Calculated properties

| Crystal | Space group | Case | expt. | Method | Remark | Result |
|---|---|---|---|---|---|---|
| WZn12 | Im-3 | - | - | HSE06 hybrid DFT | - | theoretical energy band gap 0.0 eV |
| DyAgCu4 | F-43m | -2% biaxial strain in the (111) plane | unstrained DyAgCu4 (AuBe5 type, F-43m): saturation moment per atom = 1.47 μB (polycrystal, 4.2 K, extrapolated to infinite field, Faraday magnetization) | HSE06 hybrid DFT | doubtful: the cells may be in different spin or electronic states, so their differences needn't come from the stated change | magnetization M 0.8 μ_B/atom |
| PbHg2SnS4 | Pmmm | - | - | PET-MAD-S 1.6 (machine-learned potential) | without LO-TO splitting | highest Γ-point phonon frequency 232 cm^-1 |
| Rb2H4AsPO8 | C2 | - | - | MACE-MPA-0 (machine-learned potential) | - | GH 11.12 GPa; aggregate Young's modulus Y (VRH) 28.32 GPa; Poisson's ratio (Voigt–Reuss–Hill average) 0.273; longitudinal sound speed in the polycrystalline material 3.508 km/s; shear sound speed (polycrystalline) 1.960 km/s; Debye temperature from elastic constants 265.4 K |
| Ga2B2As3Sb | P3m1 | -2% biaxial strain in the (10-10) plane | - | PET-MAD-S 1.6 (machine-learned potential) | - | strain energy 9.091 meV atom⁻¹; mean in-plane normal stress in the tension-positive convention -3.990 GPa |
| Ga3N2As | I-4m2 | - | - | DFT (PBEsol) | - | elastic modulus C33 159.0 GPa; elastic modulus C44 77.62 GPa; Poisson's ratio (Voigt–Reuss–Hill average) 0.305; theoretical Vickers hardness (Hv, empirical model) 8.631 GPa; longitudinal sound speed in the polycrystalline material 5.853 km/s; shear sound speed (polycrystalline) 3.101 km/s |
| MgSn3O4 | P4mm | - | - | MACE-MPA-0+D3(BJ) (machine-learned potential) | doubtful: the cell is unstable against strain in DFT | elastic modulus C44 7.90 GPa; Poisson's ratio (Voigt–Reuss–Hill average) 0.332 |
| L12 titanium trialuminide | Pm-3m | - | - | optB88-vdW | - | average volume per atom 16 Å³/atom |
| Co3Ni4 | I4/mmm | +0.8% uniaxial strain along [001] | - | DFT (PBEsol) | - | mean lateral strain ε_lat -0.276 % |
| MoGe2 (molybdenum digermanide) | P6_222 | - | MoGe2 (Pnma): volume = 15.65 Å³/atom (diffraction) | SCAN | - | average volume per atom 15 Å³/atom |
| Sn2CdBr6 | P-31m | - | - | DFT-LDA | - | average volume per atom 29 Å³/atom |
| CaNi3Si2 | P6/mmm | -1% biaxial strain in the (10-10) plane | - | PBEsol+DMFT | - | largest paramagnetic-state d-shell local moment at long times 0.055 Bohr magnetons; maximum equal-time d-shell moment 0.953 Bohr magnetons; mass enhancement m*/m 1.139 |
| scheelite lutetium vanadate | - | +2% uniaxial strain along [110] | unstrained LuVO4 (I41/amd): band gap = 3.76 eV (optical absorption) | vdW-DF2 | - | theoretical minimum vertical band gap 2.452 eV |
| ordered TiS1.25Te0.75 | Pm | - | - | HSE06+D3(BJ) | doubtful: it includes the strain energy of another functional's geometry | enthalpy of formation -1.3 eV per atom |
| VAg3 | Pm-3m | - | - | WC | - | enthalpy of formation 0.3 eV per atom |
| BaMgAg2V2O8 | P-3 | - | - | HSE06 hybrid DFT | - | enthalpy of formation -2.3 eV per atom |